* K2PbIn2O6 [C2/m]: r2SCAN average electron effective mass 0.41 m₀
* ordered Ba2NBr0.8Cl0.2 [R-3m]: r²SCAN+rVV10 mass density 5.24 g/cm³, E_hull (compound itself excluded from the hull) 0 meV atom⁻¹, atomisation energy per atom 4.20 eV/atom
* HfZr2 [P6/mmm]: PET-OMAD, Reuss's bound at 300 K (on a structure that the potential relaxed and DFT didn't) MLFF Reuss bound on the bulk modulus at T = 300 K 87 GPa
* W2AlB6 [R-3m]: r2SCAN mean atomic volume 8.9 Å3/atom
* LaPS4 [Pnna]: r²SCAN+rVV10 enthalpy of formation -1.28 eV/atom
* K2ZrH6 [P-62m]: r²SCAN+rVV10 EFG asymmetry parameter η at K 0.00, ³⁹K quadrupolar coupling constant 4.09 MHz
* CaPbI4 [Pmma]: r2SCAN electron effective mass for density of states calculations 1.52 m₀, minimum directional electron effective mass 0.10 m₀, energy separation to the next conduction band at the CBM 1.18 eV, valence-band DOS effective mass 0.87 m₀, m_h* along the lightest direction 0.73 m₀, hole effective mass in the heaviest direction 1.36 m₀
* CsNa2BP2 [I4/mmm]: rev-vdW-DF2 net magnetization 0.00 μ_B/atom
* bismuth sulfide [R-3m]: r²SCAN+D4 mean atomic volume 26.4 Å3/atom; vs expt.: Bi2S3 (Pnma): volume = 24.91 Å³/atom (diffraction)
* Ni2ZrTe2 [P-3m1]: PBE mean atomic volume 23.6 Å3/atom
* CaMgHg [Pnma]: r2SCAN enthalpy of formation -0.45 eV/atom
* BaIr2Ge2 [I4/mmm]: r2SCAN r2SCAN resistivity of a square wire of width 8 nm at 300 K 28.7 μΩ·cm
* Mo2Al3B10 [C2/m]: r2SCAN enthalpy of formation -0.20 eV/atom
* CdSb2S3Br2 [P21/m]: r²SCAN+D4 mean atomic volume 26.8 Å3/atom
* Ni4PtGaAs [P4/mmm]: PBEsol ω_log 12.9 meV, λ × mean-squared phonon energy 27 meV²
* Cu2S [Pbcm]: a learned potential, quasi-harmonic to first order, on a structure that the potential relaxed and DFT didn't average linear thermal expansion coefficient at 300 K (machine-learning potential) 27.3 10⁻⁶/K, mean Grüneisen constant at 300 K using a machine-learned force field 1.61, (∂P/∂T)_V at 300 K from a machine-learned interatomic potential 3.95 MPa/K, α_a(300 K) from a machine-learned interatomic potential 27.5 10⁻⁶/K, linear thermal expansion coefficient along the b axis at 300 K from a machine-learned potential 7.8 10⁻⁶/K, thermal expansion coefficient along the c axis at 300 K from a machine-learned potential 46.6 10⁻⁶/K
* Y2SI2 [P-3m1]: LDA mass density 5.54 g/cm³, electronic DOS g(E_F) 0.28 per eV per atom
* ScMgP8 [C2]: PBEsol mean atomic volume 19.1 Å3/atom
* rock-salt zirconium monoarsenide: PBEsol ω_log 13.2 meV, λ_L (clean limit) 43 nm, intrinsic coherence length ξ_0 104 nm, relative width of the superconducting gap distribution on the Fermi surface 71 %, λ × mean-squared phonon energy 192 meV², thermodynamic critical field H_c at 0 K 55 mT
* ZrTi2Hg [P42/mmc]: PBEsol enthalpy of formation -0.17 eV/atom
* BiAlTe [R-3m]: r²SCAN+D4 mass density 5.80 g/cm³, E_hull (compound itself excluded from the hull) 45 meV atom⁻¹
* aluminum antimonate [Cmmm]: r2SCAN electron effective mass for density of states calculations 0.32 m₀, minimum directional electron effective mass 0.28 m₀, heaviest principal electron mass 0.42 m₀, energy separation to the next conduction band at the CBM 3.69 eV, valence-band DOS effective mass 1.36 m₀, m_h* along the lightest direction 1.05 m₀
* TlCrSnS4 [P2/m]: r²SCAN+rVV10 mean atomic volume 23.9 Å3/atom
* Mg2OsH6 [R-3], gap: HSE06, wavelength: 532, thickness: 500: HSE06 (with PBE's spin-orbit coupling added) theoretical difference between the minimum direct and fundamental band gaps including spin–orbit coupling 0.01 eV
* KAuTe2 [P4/mbm]: an optimally tuned hybrid with spin-orbit coupling theoretical band gap E_g 1.05 eV
* SrY3Pd4 [Im-3m]: PBEsol enthalpy of formation -0.74 eV/atom
* Li3Ge [Fm-3m]: r2SCAN lowest principal plasma energy 5.97 eV, solar absorptance of a flat surface 30 %, localized surface plasmon resonance quality factor −ε_1/ε_2 at 555 nm 1.31, power reflection coefficient at 555 nm 52 %, visible light transmission (VLT) at 10 nm film thickness 90 %, reflectance difference between polarizations at 555 nm 0 points
* Rb2Si2O5 [C2/c], gap: G0W0: the Bethe-Salpeter equation (on r²SCAN's bands) Bethe-Salpeter binding energy E_b of the first singlet exciton 1.000 eV, first bright exciton energy above S_1 0.000 meV, energy difference ΔE between the first non-dark singlet state and the lowest singlet state 0.000 meV, first bright exciton's total oscillator strength 0.41 per nm³, f_osc (first bright exciton, optimal polarization) 1.2 per nm³, singlet–triplet exchange splitting of the lowest exciton 137.5 meV
* LaBi3S6 [P21/m]: a learned potential, on a structure that the potential relaxed and DFT didn't volume after relaxation with a machine-learning interatomic potential instead of DFT 24.87 Å3/atom
* silver aluminum sulfide [P3m1]: r2SCAN mean atomic volume 18.4 Å3/atom; vs expt.: volume = 18.14 Å³/atom (diffraction)
* tungsten trioxide [P6mm]: r2SCAN (remark: without LO-TO splitting) top zone-centre optical mode 985 cm-1
* NbTcTe [F-43m]: r2SCAN theoretical band gap E_g 0.17 eV